Calculated properties

| formula | symmetry | case | expt. | method | remark | result |
|---|---|---|---|---|---|---|
| strontium iron niobate | P4/mmm | on the lattice of Ba2FeNbO6 | - | PBEsol | - | density of states N(E) averaged over approximately EF ± 0.2 eV 0.268 states/eV per atom; spin polarization ratio near the Fermi energy -43.52 %; maximum atom-resolved spin moment 3.330 Bohr magnetons |
| In3AsSb2 | Imm2 | - | - | PBE | - | lowest zone-centre optic mode frequency (negative when imaginary) 40.54 cm-1 |
| As2CuIn3Se2 | P-4m2 | - | - | PET-MAD-S 1.6 (machine-learned potential) | - | V/N 26.4 Å³ per atom |
| CsCl-type RuZr | - | - | volume 17.21 Å³/atom (diffraction) | revPBE | - | V/N 17.7 Å³ per atom |
| MoO5W | I4mm | - | - | PET-MAD-S 1.6 (machine-learned potential) | - | lowest zone-centre optic mode frequency (negative when imaginary) -201.4 cm-1 |
| GdMgSn | Pnma | - | - | PBE+U | - | magnetic moment per atom 2.55 μ_B/atom |
| BiBrIn2 | P-6m2 | - | - | LDA | doubtful: it includes the strain energy of another functional's geometry | formation energy per atom -0.24 eV atom⁻¹ |
| barium metatitanate | Pm-3m | on the lattice of PbTiO3 | unstrained BaTiO3 (Pm-3m): band gap 3.41 eV (thermal gap from high-temperature equilibrium conductivity (above 600 C), conductivity minimum vs PO2) | PBEsol | - | calculated Eg 1.85 eV |
| AsGaInSb | P3m1 | - | - | PBEsol | doubtful: it includes the strain energy of another functional's geometry | formation energy per atom -0.14 eV atom⁻¹ |
| AgCu2Sn | Pmm2 | -2.25% uniaxial strain along [001], other dimensions held | - | PBEsol | - | calculated Eg 0.00 eV |
| Hg6SSe5 | Cm | - | - | r2SCAN | - | density ρ 7.759 g cm⁻³; mean nearest-neighbour distance 2.638 Å; a 22.59 Å; length of lattice vector b 4.349 Å; lattice parameter c 7.531 Å; lattice parameter β (conventional cell) 109.4 deg |
| Cr2N3Ta4 | C2/m | - | - | PBEsol | - | formation energy per atom -0.84 eV atom⁻¹ |
| Na2NbO6Ta | P4/mmm | - | - | revPBE | - | calculated Eg 1.73 eV |
| La6MgSi | P4/mmm | - | - | PET-OMAD-S (machine-learned potential) | - | elastic stiffness constant C44 15.60 GPa |
| ordered Mg0.2Zn0.8O | I-4m2 | - | - | PBEsol | - | V/N 11.8 Å³ per atom |
| alpha-caesium lead triiodide | Pm-3m | at 2 GPa | - | PBE+D3(BJ) | without LO-TO splitting | highest phonon wavenumber at q = 0 (without LO–TO splitting) 108 cm-1 |
| Cd5ZnSe6 | R3 | - | - | LDA | - | harmonic mean of the directional hole effective masses 0.109 m0 |
| AlB5N5P | Cm | +2.25% shear strain between [100] and [010] | - | PET-MAD-S 1.6+D3(BJ) (machine-learned potential) | - | total energy per atom referenced to zero strain 3.046 meV/atom; shear stress τ 4.005 GPa |
| RuCo | Pm-3m | - | - | r2SCAN | - | density of states N(E) averaged over approximately EF ± 0.2 eV 0.747 states/eV per atom; average Fermi velocity 4.519 10⁵ m/s; spin polarization ratio near the Fermi energy -43.85 %; maximum atom-resolved spin moment 2.278 Bohr magnetons |
| MoSe4Te4W3 | P3m1 | - | - | HSEsol | - | calculated Eg 0.56 eV |
| HLiNb2O6 | R3 | at 3 GPa | - | WC | - | calculated Eg 2.81 eV |
| double perovskite barium magnesium tungstate | - | -4.5% uniaxial strain along [001] | unstrained Ba2MgWO6 (Fm-3m): volume 13.32 Å³/atom (diffraction) | MACE-MPA-0 (machine-learned potential) | - | V/N 13.7 Å³ per atom |
| Cu5NiSn2 | Amm2 | at 7.5 GPa | - | PBEsol | - | DOS at EF 0.371 states/eV per atom |
| ordered Ta0.5Nb0.5Co2 | R-3m | spins ferromagnetic | - | BLYP | - | calculated Eg 0.00 eV |